At the PBEsol level, Al2AsP [P-4m2] (3 + 3 superlattice) shows a cell volume per atom of 21.7 Å³ per atom.
At the PET-OMAD-S (machine-learned potential) level, cubic SrZrO3 [Pm-3m] shows a cell volume per atom of 14.1 Å³ per atom. Measurements on SrZrO3 (Pnma) find a volume of 13.79 Å³/atom (diffraction).
According to r2SCAN, CsTaS3 [P6_3mc, no. 186] has a cell volume per atom of 28.8 Å³ per atom.
At the r2SCAN level, SrSO3 [P2_1/m, no. 11] shows a cell volume per atom of 14.1 Å³ per atom.